Calculated properties

According to DFT (PBEsol), MgGeCS (Pmm2, orthorhombic) has a mean atomic volume of 16.7 A^3/atom.
At the DFT (PBEsol) level, HfSn2SiO8 (Pmmm, orthorhombic) ((001) biaxial strain, ε = +2%) shows a mean atomic volume of 11.6 A^3/atom.
According to DFT (PBEsol), Mn3PtO (P-4m2) (+1.6% uniaxial strain along [110]) has a mean atomic volume of 11.9 A^3/atom.
At the PET-OMAD-S (machine-learned potential) level, Hf3Si2 (P63/mmc) shows a mean atomic volume of 20.8 A^3/atom.
At the DFT (PBE) level, Ir2RhNiAl4 (P4mm, tetragonal) ((001) biaxial strain, ε = +0.75%) shows a mean atomic volume of 13.3 A^3/atom.
At the MACE-MPA-0 (machine-learned potential) level, Hf2SiO (R-3m, rhombohedral) (remark: doubtful: it relaxed to a cell whose proportions differ from the given one's by over 8%) shows a mean atomic volume of 15.2 A^3/atom.
At the MACE-MPA-0 (machine-learned potential) level, MnVSi2 (P21, monoclinic) shows a mean atomic volume of 12.5 A^3/atom.
At the GFN1-xTB (tight binding) level, In2PAs (Pm) (+1% biaxial strain in the (001) plane) shows a mean atomic volume of 27.5 A^3/atom.
At the DFT (PBE) level, Nd3CoGe2 (Pnma, orthorhombic) shows a mean atomic volume of 24.4 A^3/atom.
At the SCAN level, K4ZnP2 (R-3m) shows a mean atomic volume of 33.8 A^3/atom. Measurements on K4ZnP2 (R-3m) find a volume of 34.53 Å³/atom (diffraction).
At the MACE-MPA-0 (machine-learned potential) level, CoSi (Pmmn) shows a mean atomic volume of 11.1 A^3/atom.
At the MACE-MPA-0+D3(BJ) (machine-learned potential) level, wurtzite BeSe (P63mc, hexagonal) shows a mean atomic volume of 17.3 A^3/atom.
According to rev-vdW-DF2, Hg4Se3S (P-43m, cubic) has a mean atomic volume of 29.7 A^3/atom.
At the DFT (PBEsol) level, LiAgCSe3 (Cc, monoclinic) (under 6 GPa) shows a mean atomic volume of 18.0 A^3/atom.
At the DFT (PBEsol) level, cubic perovskite SnTiO3 shows a mean atomic volume of 11.9 A^3/atom.
According to DFT (PBE), HfZr3O8 (Pmm2, orthorhombic) ((100) biaxial strain, ε = -1.6%) has a mean atomic volume of 11.3 A^3/atom.
At the DFT (PBEsol) level, Ta4Nb3C7 (R-3m, rhombohedral) ((0001) biaxial strain, ε = +1.5%) shows a mean atomic volume of 11.2 A^3/atom.
According to DFT (PBEsol), Ge5Si3 (R3m, rhombohedral) has a mean atomic volume of 21.6 A^3/atom.
At the PET-MAD-S 1.6 (machine-learned potential) level, WCS (C2/m, monoclinic) shows a mean atomic volume of 11.7 A^3/atom.
At the SevenNet-l3i5 (machine-learned potential) level, Si8C5Ge3 (Pm) (at 5 GPa) shows a mean atomic volume of 13.4 A^3/atom.
At the PBE+D3(BJ) level, ZrSSe (C2/m, monoclinic) (+1.5% uniaxial strain parallel to [010]) shows a mean atomic volume of 23.4 A^3/atom.
At the MEAM (force field) level, CoPd (P3m1, trigonal) ((11-20) biaxial strain, ε = +1%) shows a mean atomic volume of 13.2 A^3/atom.
At the DFT (PBEsol) level, wurtzite MgSe shows a mean atomic volume of 26.1 A^3/atom.
At the rev-vdW-DF2 level, BP (Fmm2, orthorhombic) shows a mean atomic volume of 16.4 A^3/atom. As measured, BP (F-43m) has a volume of 11.77 Å³/atom (diffraction).